hybrid DFT (HSE06) gives Hg2MgTe6Zn3 [P3m1, trigonal] ([0001] axis strained uniaxially by -2.4%) a lowest q = 0 optical phonon frequency ν_opt (minus sign if imaginary) of 17.41 cm⁻¹.

rev-vdW-DF2 predicts that Ge2S3SeSn2 [R3m, rhombohedral] (+3.38% [1-100]/[0001] shear strain) has a lowest q = 0 optical phonon frequency ν_opt (minus sign if imaginary) of 43.54 cm⁻¹.

PET-OMAD-S+D3(BJ) (machine-learned potential) predicts that Al2Ga3InN6 [Pmm2, orthorhombic] has a lowest q = 0 optical phonon frequency ν_opt (minus sign if imaginary) of 88.19 cm⁻¹, a κ_l,avg (300 K) of 54.56 W/m·K and a direction-averaged lattice contribution to the thermal conductivity at 300 K with every element isotopically pure of 56.92 W/m·K.

DFT-PBEsol predicts that CdIrSr2 [Cm, monoclinic] (+0.75% isotropic strain within the (001) plane) has a lowest q = 0 optical phonon frequency ν_opt (minus sign if imaginary) of 78.96 cm⁻¹.

DFT (r2SCAN) predicts that Cs2F5NbO [I4mm, tetragonal] has a lowest q = 0 optical phonon frequency ν_opt (minus sign if imaginary) of 31.68 cm⁻¹, a mean high-frequency relative permittivity of 2.177, a static refractive index n(0) averaged over directions of 1.475 and an extraordinary minus ordinary refractive index of 0.037.

DFT-PBEsol gives AuCa4 [Pm-3m, cubic] a lowest q = 0 optical phonon frequency ν_opt (minus sign if imaginary) of 44.04 cm⁻¹.

DFT (r2SCAN) gives IrPt5Ni3 [P31m] a lowest q = 0 optical phonon frequency ν_opt (minus sign if imaginary) of 64.54 cm⁻¹.

PET-MAD-S 1.6+D3(BJ) (machine-learned potential) gives BiInS4Zn [Imma, orthorhombic] a lowest q = 0 optical phonon frequency ν_opt (minus sign if imaginary) of 31.70 cm⁻¹, a κ_l,avg (300 K) of 2.684 W/m·K and a direction-averaged lattice contribution to the thermal conductivity at 300 K with every element isotopically pure of 2.689 W/m·K.

PET-OMAD-S (machine-learned potential) predicts that CdSnS3 [Pnma] has a lowest q = 0 optical phonon frequency ν_opt (minus sign if imaginary) of -92.37 cm⁻¹.

hybrid DFT (HSE06) gives Ta2Cr [P4/nmm] a lowest q = 0 optical phonon frequency ν_opt (minus sign if imaginary) of 56.13 cm⁻¹.

DFT (r2SCAN) gives Zn4SnTe5 [I4/mmm] a lowest q = 0 optical phonon frequency ν_opt (minus sign if imaginary) of -53.66 cm⁻¹.

SevenNet-l3i5 (machine-learned potential) gives CaPbO2S [P4mm] a lowest q = 0 optical phonon frequency ν_opt (minus sign if imaginary) of 78.91 cm⁻¹.

DFT-PBEsol predicts that α-Ga2O3 ([1-100] axis strained uniaxially by +1.5%) has a lowest q = 0 optical phonon frequency ν_opt (minus sign if imaginary) of 150.1 cm⁻¹, a mean high-frequency relative permittivity of 4.470 and a static refractive index n(0) averaged over directions of 2.114. Experimentally, Ga2O3 (R-3c) has a refractive index of 2.01 (film, 269 nm, at 633 nm, spectroscopic ellipsometry). Experimentally, unstrained Ga2O3 (α, corundum, R-3c) has an electronic permittivity of 3.69.

DFT-PBEsol predicts that BeCdSeTe [Pmm2, orthorhombic] has a lowest q = 0 optical phonon frequency ν_opt (minus sign if imaginary) of 64.20 cm⁻¹, a κ_l,avg (300 K) of 9.047 W/m·K and a direction-averaged lattice contribution to the thermal conductivity at 300 K with every element isotopically pure of 9.368 W/m·K.

hybrid DFT (HSE06) predicts that chalcopyrite CuGaSe2 (+1% isotropic strain within the (100) plane) has a lowest q = 0 optical phonon frequency ν_opt (minus sign if imaginary) of 64.60 cm⁻¹.

r2SCAN+D3(BJ)-ATM predicts that CdMg2O4Zn [Cm, monoclinic] has a lowest q = 0 optical phonon frequency ν_opt (minus sign if imaginary) of 72.97 cm⁻¹, a mean high-frequency relative permittivity of 3.642 and a static refractive index n(0) averaged over directions of 1.908.

PET-OMat-S (machine-learned potential) gives C2CdN2Se2 [C2/c, monoclinic] a lowest q = 0 optical phonon frequency ν_opt (minus sign if imaginary) of -43.34 cm⁻¹.

DFT-PBEsol predicts that As2BaNiV [I-4m2, tetragonal] has a lowest q = 0 optical phonon frequency ν_opt (minus sign if imaginary) of 84.89 cm⁻¹.

DFT (r2SCAN) gives AgGaGeSe4 [I-4, tetragonal] a lowest q = 0 optical phonon frequency ν_opt (minus sign if imaginary) of 48.52 cm⁻¹, a mean high-frequency relative permittivity of 7.551 and a static refractive index n(0) averaged over directions of 2.748.

DFT (r2SCAN) predicts that Ba2O6SnTi [Fm-3m, cubic] (at a pressure of 3 GPa) has a lowest q = 0 optical phonon frequency ν_opt (minus sign if imaginary) of 130.4 cm⁻¹, a κ_l,avg (300 K) of 9.646 W/m·K and a direction-averaged lattice contribution to the thermal conductivity at 300 K with every element isotopically pure of 9.762 W/m·K.

rVV10 gives Ga4SSe3 [P63mc, hexagonal] (-2.4% isotropic strain within the (0001) plane) a lowest q = 0 optical phonon frequency ν_opt (minus sign if imaginary) of 12.13 cm⁻¹.

DFT (r2SCAN) predicts that CIn2O [I-42d, tetragonal] has a lowest q = 0 optical phonon frequency ν_opt (minus sign if imaginary) of 101.3 cm⁻¹.

DFT (r2SCAN) predicts that Al3CoPt2 [P4/mmm, tetragonal] (ε = +1.5% along [110], all other strain components zero) has a lowest q = 0 optical phonon frequency ν_opt (minus sign if imaginary) of 47.30 cm⁻¹.

MACE-MPA-0 (machine-learned potential) predicts that HfTi2SiO8 [Cmm2] has a lowest q = 0 optical phonon frequency ν_opt (minus sign if imaginary) of -70.77 cm⁻¹.